Task: estimate the PET-OMAD-S (machine-learned potential) result for BaTiN2 in P4/nmm, no. 129.
Answer: bulk modulus 107 GPa

Q: What does PET-OMat-S+D3(BJ) (machine-learned potential) give for ordered InI<sub>0.5</sub>Br<sub>0.5</sub> in P-1?
A: The bulk modulus is 14 GPa.

Task: estimate the PET-OMAD-S (machine-learned potential) result for β-PtO2 in Pnnm.
Answer: bulk modulus 219 GPa
Experimentally, PtO2 (Pa-3) has a bulk modulus of 314 GPa.

Task: estimate the PBEsol result for BaRaSe<sub>2</sub> in Pmmn ((2+2) SL).
Answer: bulk modulus 39 GPa

Task: estimate the PBEsol result for Pt<sub>4</sub>P<sub>3</sub>N<sub>5</sub> in R3.
Answer: bulk modulus 228 GPa

Task: estimate the PET-OMAD-S (machine-learned potential) result for Ga<sub>4</sub>As<sub>2</sub>BiP in I-4.
Answer: bulk modulus 59 GPa

Q: What does r²SCAN give for SrEuCu<sub>2</sub>As<sub>2</sub> in P-3m1?
A: The bulk modulus is 67 GPa.

Task: estimate the PBEsol result for ordered Sr<sub>1.5</sub>Ca<sub>0.5</sub>Si<sub>0.5</sub>Ge<sub>0.5</sub>O<sub>4</sub> in C2.
Answer: bulk modulus 88 GPa

Q: What does PET-OMat-S (machine-learned potential) give for VRh3Ga2 in P4/mmm?
A: The bulk modulus is 189 GPa.

Task: estimate the PET-OMat-S (machine-learned potential) result for In<sub>2</sub>AlN<sub>2</sub>P in P3m1.
Answer: bulk modulus 98 GPa

Q: What does PBEsol give for LiMg<sub>2</sub>Ir<sub>3</sub>Ni<sub>3</sub>Ga<sub>3</sub> in Imm2?
A: The bulk modulus is 170 GPa.

Task: estimate the vdW-DF3-opt2 result for Sc2O2Se in P-3m1.
Answer: bulk modulus 134 GPa

Q: What does PBEsol give for ScNi<sub>4</sub>Ga in Cmmm?
A: The bulk modulus is 170 GPa.

Task: estimate the PET-OMAD-S (machine-learned potential) result for RbRhS<sub>2</sub> in P-3m1.
Answer: bulk modulus 70 GPa

Task: estimate the PBEsol result for NbIrGa in P-62m.
Answer: bulk modulus 233 GPa

Q: What does SevenNet-0 (machine-learned potential) give for MgZrAuAg in F-43m?
A: The bulk modulus is 105 GPa.

Task: estimate the PET-MAD-S 1.6+D3(BJ) (machine-learned potential) result for ordered Zn<sub>0.75</sub>Cd<sub>0.25</sub>At<sub>2</sub> in P-3m1.
Answer: bulk modulus 23 GPa

Q: What does LDA give for Na<sub>3</sub>ClF<sub>2</sub> in P-3m1?
A: The bulk modulus is 46 GPa.

Q: What does rVV10 give for CuSnS3 in R-3?
A: The bulk modulus is 40 GPa.

Q: What does PET-OMat-S (machine-learned potential) give for Hf4FeNi in P4/mmm?
A: The bulk modulus is 126 GPa.

Q: What does PET-OMat-S (machine-learned potential) give for Nb<sub>3</sub>ZrTi<sub>2</sub>N<sub>6</sub> in P4/mmm?
A: The bulk modulus is 259 GPa.

Q: What does PET-OMAD-S (machine-learned potential) give for PtPd<sub>3</sub> in Cmmm?
A: The bulk modulus is 224 GPa.

Q: What does MACE-MPA-0 (machine-learned potential) give for CoNi<sub>2</sub>Cu<sub>3</sub>Sn<sub>6</sub> in R-3?
A: The bulk modulus is 88 GPa.

Task: estimate the LDA result for Al3P2As in Imm2.
Answer: bulk modulus 85 GPa

Task: estimate the PBEsol result for CrB in Cmcm.
Answer: bulk modulus 321 GPa
As measured, it has a bulk modulus of 269 GPa (powder, X-ray diffraction under hydrostatic compression).

Task: estimate the MACE-MPA-0+D3(BJ) (machine-learned potential) result for GeSbSe3 in R-3.
Answer: bulk modulus 21 GPa

Task: estimate the PBEsol result for ScPdCu in Cmcm.
Answer: bulk modulus 128 GPa

Q: What does LDA give for ordered AgI<sub>0.75</sub>Cl<sub>0.25</sub> in Pm-3m?
A: The bulk modulus is 58 GPa.

Task: estimate the optPBE-vdW result for ordered Ga<sub>0.75</sub>Al<sub>0.25</sub>As<sub>0.5</sub>Sb<sub>0.5</sub> in P3m1.
Answer: bulk modulus 51 GPa

Q: What does PBEsol give for YSc2N in R-3m?
A: The bulk modulus is 75 GPa.

Q: What does MACE-MPA-0 (machine-learned potential) give for PdMn7 in Fm-3m?
A: The bulk modulus is 103 GPa.

Task: estimate the PET-OMat-S (machine-learned potential) result for LaPdSb in F-43m.
Answer: bulk modulus 75 GPa